Li$_{10}$Be$_2$O$_7$ (space group P1); DFT-PBE; net magnetic moment 0.0 μB/atom
strontium metatantalate (SrTa$_2$O$_6$) (space group P4/mmm); DFT (r2SCAN) (remark: without LO-TO splitting); highest zone-center phonon frequency 906 cm-1
Ca$_6$La$_3$C (space group R-3m); DFT-PBE; density 3.01 g/cm³; energy above competing phases 24 meV/atom; cohesive energy 3.21 eV/atom; states at Fermi level 1.13 per eV per atom
Ba$_2$La$_2$Cu$_2$ZnSiO$_{10}$ (space group Fmm2); DFT (r2SCAN); largest altermagnetic splitting 0.23 eV; mean altermagnetic splitting 0.065 eV; lead of the best altermagnetic order over the best other 5.6 meV per magnetic atom
Cr2(CN2)3 (space group R-3c), compare: mixture; DFT-PBE; volume in PBE 11.33 Å³ per atom; formation energy in PBE -0.061 eV per atom; largest moment on an atom in PBE 2.42 μB
Cd$_4$CrTe$_5$ (space group I-4); DFT-PBE; calculated band gap 0.0 eV
α-V2O5 (space group Pmmn); hybrid DFT (HSE06); calculated least direct gap 3.67 eV; vs lab value: smallest direct gap 2.3 eV (powder, diffuse reflectance)
Mn2SnCl6 (space group Pnnm); r2SCAN+U; largest atomic moment 4.51 μB; magnetisation 0.00 T; lead of parallel spins over the best other order -15 meV per magnetic atom
NaSrCuC$_4$ (space group R3m); DFT (r2SCAN); calculated least direct gap 2.93 eV
AgMnSeI (space group Cc); DFT (r2SCAN); volume 30 Å³/atom
Y$_2$MgCu$_2$ (space group P4/mbm); DFT-PBE; formation energy -0.3 eV/atom
K$_6$Mn$_7$Sb$_3$O$_{18}$ (space group P1); r2SCAN+U; largest atomic moment 4.20 μB; magnetisation 0.10 T; lead of parallel spins over the best other order -17 meV per magnetic atom
SrTiTeO$_6$ (space group P312); r2SCANh; calculated least direct gap 4.25 eV; density 4.80 g/cm³; energy above competing phases -40 meV/atom
Tl2HfSe3 (space group P21/m); DFT (r2SCAN); bulk modulus 27 GPa
CeMgPt (space group P-62m); DFT-PBE; formation energy -0.8 eV/atom
Ag$_3$Mg$_8$Al$_3$S$_{14}$ (space group C2/m); HSEsol; net magnetic moment 0.0 μB/atom
Ba$_2$Sr$_2$Cu$_2$Fe$_2$O$_9$ (space group P4/mmm); DFT (r2SCAN); density 5.91 g/cm³; energy above competing phases 26 meV/atom; cohesive energy 5.08 eV/atom
Cs2PbCuCl6 (space group I4/mmm); r2SCAN+rVV10; formation energy -1.6 eV/atom
Cs$_6$Fe$_2$Cl$_7$F$_5$ (space group P4/mmm); r2SCAN+U+rVV10; formation energy -2.3 eV/atom
CsAuCl$_2$ (space group R-3m); hybrid DFT (HSE06); calculated band gap 4.3 eV
Sr$_3$Lu$_2$O$_2$F$_8$ (space group I4/mmm); DFT (r2SCAN); volume 15 Å³/atom
MgH(BH4) (space group F222); hybrid DFT (HSE06); calculated least direct gap 5.97 eV
BaPd$_4$Ge$_4$ (space group P4/mbm); DFT (r2SCAN); net magnetic moment 0.0 μB/atom
Ag$_3$Tl$_3$P$_2$ (space group R-3m); r2SCAN+rVV10; volume 24 Å³/atom